Computed values

rhombohedral ZrCeO2S2 (R3m) by PBE0 -> calculated largest energy gap near the Fermi level 2.913 eV, calculated occupied-unoccupied gap 2.913 eV
tetragonal Ti2CuS4 (I41/amd), indium atom occupying a copper lattice site (In(Cu)), 1 out of 4 by DFT-PBE -> density of electronic states g(E) within roughly 0.4 eV on either side of the Fermi level 0.564 states/eV per atom
monoclinic Ti3SrBa2O9 (Pm), neutral oxygen vacancy defect (Vac(O)) (site 5 of 5), supercell of 30 atoms by DFT-PBEsol (remark: doubtful: the moment doesn't fit the electron count, so bands are partly filled on this k-mesh) -> total spin magnetic moment of the cell 1.222 μ_B, maximum local spin moment 0.119 μ_B
trigonal YLaO3 (P-3m1) by HSE06@PBE -> calculated electronic band gap 5.68 eV
orthorhombic CuAgS (Cmcm) by SevenNet-l3i5 (machine-learned potential) -> volume 19.4 A^3/atom; vs measured: volume 18.00 Å³/atom (diffraction)
Ni2AuSn (Fm-3m), neutral Au vacancy, 32-atom cell, from the pure elements by MACE-MPA-0 (machine-learned potential) -> formation enthalpy 0.84 eV
4H-Ge (P63/mmc), (0001) surface, 13.3 Å film, hydrogen-capped by RPBE -> ionization potential 4.40 eV
tetragonal Mo2W (I4/mmm), (110) face, 8.9 Å slab by DFT-PBEsol -> E_surf 3.28 J m⁻²
trigonal Pt2STe3 (P3m1) by PBE+D3(BJ) -> calculated electronic band gap 0.00 eV
CaCd3Ge (P4/nmm) by PET-MAD-S 1.6 (machine-learned potential) -> volume 23.7 A^3/atom
Al4PAs3 (Pmm2), neutral Al-on-P antisite, under -2.4% of biaxial strain in the (001) plane, 32-atom cell by DFT (LDA) (remark: doubtful) -> total spin magnetic moment of the cell 0.005 μ_B
Cr3Si-type AlMo3 by DFT-PBEsol -> density of electronic states g(E) within roughly 0.4 eV on either side of the Fermi level 0.420 states/eV per atom, shear modulus (VRH average) 130.4 GPa, aggregate Young's modulus Y (VRH) 331.4 GPa, C11 461.9 GPa, C12 129.8 GPa, C44 110.9 GPa
tetragonal TiHf4N5 (I4/mmm), niobium atom occupying a hafnium lattice site (Nb(Hf)) (site 2 of 2), 1 out of 20 by DFT (r2SCAN) -> density of electronic states g(E) within roughly 0.4 eV on either side of the Fermi level 0.330 states/eV per atom
monoclinic CoC2N2S2 (C2/m) by rev-vdW-DF2 -> ΔHf 0.11 eV/atom; vs measured: formation enthalpy 24.2 kcal/mol, or 0.15 eV/atom (298 K, thiocyanate)
orthorhombic Al2InSb3 (Imm2), (010) face, 6.7 Å slab by DFT (r2SCAN) -> ⟨dNN⟩ 2.698 angstrom, height difference between the highest and lowest nuclei in the film 5.138 angstrom, minimum distance between any two atoms 2.664 angstrom
rock salt CsCl (Fm-3m), potassium atom occupying a cesium lattice site (K(Cs)), 1 out of 16 by DFT-PBEsol -> calculated largest energy gap near the Fermi level 4.848 eV, calculated occupied-unoccupied gap 4.848 eV; vs measured: undoped CsCl (CsCl type, Pm-3m): band gap 8.3 eV (mostly low-temperature values)
orthorhombic Al5P3As2 (Imm2), (100) face, 5.9 Å slab by HSE06@PBE -> ionization potential 5.93 eV
β-Ge3N4 (P63/m), carbon atom occupying a nitrogen lattice site (C(N)) (site 2 of 2), 1 out of 16 by DFT-PBEsol -> unit-cell parameter a 8.115 angstrom, length of lattice vector c 3.078 angstrom, mean distance between the dopant and its 3 nearest neighbours 1.899 angstrom, per-atom volume change ΔV/V0 1.220 %
tetragonal Pt6ZrCa (P4/mmm) by DFT-PBE (remark: doubtful) -> density of electronic states g(E) within roughly 0.4 eV on either side of the Fermi level 0.634 states/eV per atom
hexagonal HfSe (P-6m2), (11-20) face, 5.2 Å slab by DFT (r2SCAN) (remark: doubtful) -> density of electronic states g(E) within roughly 0.2 eV on either side of the Fermi level 0.754 states/eV per atom
HfTe2 (Fd-3m), In substituting for Hf, 1 in 16 by DFT (r2SCAN) -> unit-cell parameter a 11.56 angstrom, mean distance between the dopant and its 6 nearest neighbours 2.992 angstrom, per-atom volume change ΔV/V0 0.687 %
monoclinic SnGeO4 (P21/c), (010) face, 7.0 Å slab by DFT-PBE -> ⟨dNN⟩ 1.905 angstrom, height difference between the highest and lowest nuclei in the film 6.741 angstrom, minimum distance between any two atoms 1.822 angstrom
orthorhombic MoWTa (Fmm2), (100) face, 4.8 Å slab by PET-MAD-S 1.6 (machine-learned potential) -> E_surf 3.62 J m⁻²
Al3P2As (P3m1), (11-20) surface, 3.9 Å film by HSE06@PBE -> calculated direct band gap 3.051 eV
tetragonal SrCsBrCl2 (P4mm) by DFT-PBEsol -> θD^el 158.5 K
orthorhombic MoWTe4 (Pmmn), two-dimensional structure, layer count 1 by rev-vdW-DF2 -> electron affinity (EA) 3.89 eV
TiNbH4 (R-3m), neutral Nb-on-Ti antisite, 24-atom cell, from the pure elements by DFT (r2SCAN) (remark: doubtful: it includes the strain energy of another functional's geometry) -> formation enthalpy 0.84 eV
hexagonal GaInSe2 (P63mc), two-dimensional structure, layer count 1 by DFT (LDA) -> calculated electronic band gap 1.68 eV
orthorhombic Li4C2PN3 (Amm2), (110) face, 4.0 Å slab by HSE06@PBE -> calculated electronic band gap 4.08 eV
orthorhombic LiB4Ge (Pmmm), neutral boron vacancy defect (Vac(B)) (site 2 of 2), supercell of 24 atoms by DFT-PBE -> average outward relaxation of the first-neighbor shell around the defect 0.242 angstrom, max. displacement of host atoms 0.264 angstrom
trigonal Ga2InScO6 (P-3m1), (10-10) face, 11.5 Å slab by DFT-PBEsol -> ionization potential 6.43 eV
GeTe, (10-10) film, about 7 Å thick, with S for the outermost Te by DFT-PBE -> electron affinity (EA) 4.71 eV